DFT results

Calculations on Al1 Co2 Cr1 (No. 225) with r2SCAN, with independent particles yield a film extinction coefficient at 365 nm of 4.32 and a Re(ñ) of the film at 365 nm of 2.05.

With r2SCAN with the coupling to phonons, we obtain for C1 O1 Ti4 (No. 109) a Sommerfeld constant γ from r2SCAN of 6.72 mJ/(mol K²).

With r2SCAN+rVV10, we obtain for Sc2 Te4 Zr1 (No. 12) a bulk modulus K of 55 GPa.

With DFT-HSE06, we obtain for Ba1 Cu1 La1 S3 (No. 62) a largest eigenvalue of the κl tensor at 300 K (HSE06 + BTE) of 2.28 W/mK.

With r2SCAN+rVV10, we obtain for Mg1 S1 Se1 Zn1 (No. 156) a computed Eg of 2.58 eV.

Measurements on Ag5 S4 Sb1 (stephanite, Cmc21) find a band gap of 1.62 eV (powder, diffuse reflectance spectroscopy). With DFT-HSE06, we obtain for Ag5 S4 Sb1 (No. 9) a computed smallest direct gap of 1.51 eV.

With DFT-r2SCAN, we obtain for the (110) surface of Sc5SiSe4 (I4/m) a work function of 2.94 eV.

Calculations on ZrSnO4 (Cmmm) with DFT-PBEsol yield a bulk modulus K of 199 GPa.

As measured, TlI (CsCl type, Pm-3m) has a zone-centre TO phonon of 52 cm⁻¹. With a learned potential, harmonic, on a structure that the potential relaxed and DFT didn't, we obtain for rock-salt TlI a lowest zone-center optical phonon frequency (MLIP, imaginary shown as negative) of 59 1/cm, a MLIP highest zone-center phonon frequency without the non-analytical correction of 59 1/cm, a lowest phonon frequency at cell-doubling wavevectors from a machine-learning potential (negative if imaginary) of 12 1/cm, a most negative phonon frequency (MLIP, 0 if no imaginary modes) of 0 1/cm, a phonon ω_max (MLIP) of 97 1/cm and an average phonon frequency from a machine-learning interatomic potential of 49 1/cm.

Calculations on alpha-Cu3V2O8 with Boltzmann equation in r2SCAN+U (remark: without scattering by spins) yield a lattice thermal conductivity anisotropy κ_max/κ_min at 300 K (r2SCAN+U, BTE) of 2.88, a lattice thermal conductivity along the least conductive direction at 300 K (BTE, r2SCAN+U) of 1.46 W/mK, an orientation-averaged phonon thermal conductivity at T = 300 K from r²SCAN+U Boltzmann transport calculations of 2.91 W/mK and an orientationally averaged lattice contribution to the thermal conductivity for a crystallite size of 50 nm at 300 K (DFT+U, r2SCAN functional) of 2.2 W/mK.

Calculations on β-Ge3N4 (No. 176) with DFT-HSE06 yield a lattice thermal conductivity along the a axis at 300 K from the Boltzmann transport equation with HSE06 of 43.00 W/mK, a bb component of the lattice thermal conductivity tensor at 300 K (BTE with HSE06 force constants) of 43.00 W/mK, a HSE06 lattice thermal conductivity κ_lat in the c direction at 300 K from the phonon Boltzmann equation of 112.06 W/mK, a cutoff MFP giving half of the total lattice thermal conductivity at 300 K by the BTE with the HSE06 hybrid functional of 101.2 nm, a Tr(κL)/3 of the isotope-pure crystal at 300 K from the phonon Boltzmann equation with HSE06 of 77.01 W/mK and a four-phonon scattering rate normalized to the total rate for heat-carrying phonons at 300 K (BTE at the HSE06 level) of 5.4 %.

Calculations on Al1 N3 Si1 Sr1 (No. 9) with MPB, on r2SCAN with the gap of HSE06 yield a minimum center-to-center spacing of two waveguides at a wavelength of 450 nm of 700 nm.

With DFT-r2SCAN, we obtain for thiospinel CuTi2S4 (Fd-3m) a G of 41 GPa and a Young's modulus of 108 GPa.

With DFT-r2SCAN, we obtain for B2 Ba1 O6 Pb1(10-14) (No. 148) an ionization potential (IP) of 6.05 eV.

With HSE06, on the structure from r2SCAN, of the electrons alone, at long wavelengths, we obtain for La2Zr2O7 (Fd-3m) an index of refraction calculated with HSE06 of 2.044 and a birefringence Δn calculated with HSE06 of 0.000.

With DFT-r2SCAN, we obtain for inverse Heusler Fe2CoGa a bulk modulus K of 172 GPa.

Calculations on Li8 Pb3 (No. 166) with r2SCAN+rVV10 yield a G of 23 GPa and a Young's modulus of 54 GPa.

Calculations on C1 Cr1 V1(120) (No. 18) with DFT-r2SCAN yield a surface energy σ of 2.87 J/m^2.

With AMSET without the carriers' screening of phonons (r2SCAN's bands fitted to HSE06's, with spin-orbit coupling), we obtain for MgCdSe2 (P-4m2) a relative contribution of polar optical phonons to electron scattering in the pure crystal at 600 K of 97 %, a best-to-worst-axis S²σ ratio at 600 K from AMSET, at the electron concentration that maximizes the best-axis S²σ of 1.1, a (S²σ)_max along the best-performing axis (n-type, T = 600 K, AMSET) of 3.3 μW/(cm K²), an electrical conductivity at an electron concentration of 10¹⁹ cm⁻³ and 600 K (AMSET) of 98 S/cm and an AMSET-calculated mobility at 600 K for an electron concentration of 10¹⁹ cm⁻³ of 61 cm² V⁻¹ s⁻¹.

With r2SCANh, we obtain for Ca1 Nb6 O16 (No. 38) an ε_inf of 5.28, a lowest Γ-point optical vibrational wavenumber of -175 1/cm and a highest Γ-point phonon frequency including LO–TO splitting of 969 1/cm.

Experimentally, Mo2C (phase not stated) has a work function of 4.74 eV. Calculations on the (0001) surface of Mo2C (P-31m) with DFT-r2SCAN yield a work function of 5.10 eV.

Calculations on Mo1 O6 Sb2 (No. 2) with r2SCAN+rVV10 yield a crystal density of 5.77 g/cm3, a ΔE vs. competing phases of -6 meV per atom and a cohesive energy of 4.96 eV atom⁻¹.

Calculations on Na1 O1 Tl1 (No. 186) with DFT-r2SCAN yield a crystal density of 6.72 g/cm3, a ΔE vs. competing phases of 15 meV per atom and a cohesive energy of 3.06 eV atom⁻¹.

Calculations on B4 Nb1 W2(112) (No. 71) with DFT-r2SCAN yield a work function of 4.56 eV.